Simulation summary

RbBeAs in P6_3/mmc was studied in r²SCAN, where its mean atomic volume equals 24.5 Å³ per atom.
Pt2ZnGe2 in P-3m1 (at 6 GPa) was studied in r²SCAN, where its mean atomic volume equals 16.1 Å³ per atom.
Within rVV10, C6H6IP in P2_1/m (under uniaxial strain of -0.8% in the [010] direction) is found to have a mean atomic volume of 13.0 Å³ per atom.
Within GGA-PBEsol, Au3Cu in Pm-3m (-2% biaxial strain in the (110) plane) is found to have a mean atomic volume of 15.8 Å³ per atom. As measured, unstrained Au3Cu (Pm-3m) has a volume of 15.76 Å³/atom (diffraction).
In3Au2Sb3P2 in C2/m was studied in PET-MAD-S 1.6 (machine-learned potential), where its mean atomic volume equals 23.2 Å³ per atom.
ordered Cd0.8Zn0.2O in R3m was studied in PBEsol+D3, where its mean atomic volume equals 14.9 Å³ per atom.
Within OFR2, Zr2Sn in P6_3/mmc is found to have a mean atomic volume of 21.7 Å³ per atom.
La2Ni4AlSi3 in P-4m2 was studied in GGA-PBEsol, where its mean atomic volume equals 16.0 Å³ per atom.